{"compound": "Na3Ca3AlAs4", "space_group": "P63mc", "method": "HSE06", "calculated widest gap near the Fermi level [eV]": 1.603, "calculated gap between filled and empty levels [eV]": 1.603}
{"compound": "InAlAsSb", "space_group": "Pm", "system": "phosphorus substituting for antimony (P_Sb) (next to 1 Al and 3 In), 1 out of 6", "method": "LMBJ", "calculated widest gap near the Fermi level [eV]": 1.070, "calculated gap between filled and empty levels [eV]": 1.070}
{"compound": "chalcopyrite MgSiP2", "space_group": "I-42d", "system": "antimony substituting for phosphorus (Sb_P), 1 out of 32", "experiment": "undoped MgSiP2 (chalcopyrite, I-42d): band gap = 2.34 eV (UV-vis-NIR transmittance)", "method": "PBEsol", "calculated widest gap near the Fermi level [eV]": 1.038, "calculated gap between filled and empty levels [eV]": 1.038}
{"compound": "post-perovskite NaZnF3", "space_group": "Cmcm", "system": "neutral zinc on the sodium site (Zn_Na), cell size N_atoms = 30", "method": "DD-RSH-CAM", "calculated widest gap near the Fermi level [eV]": 6.851, "calculated gap between filled and empty levels [eV]": 2.827, "net spin moment of the cell [μB]": 1, "largest spin moment on one atom [μB]": 0.425}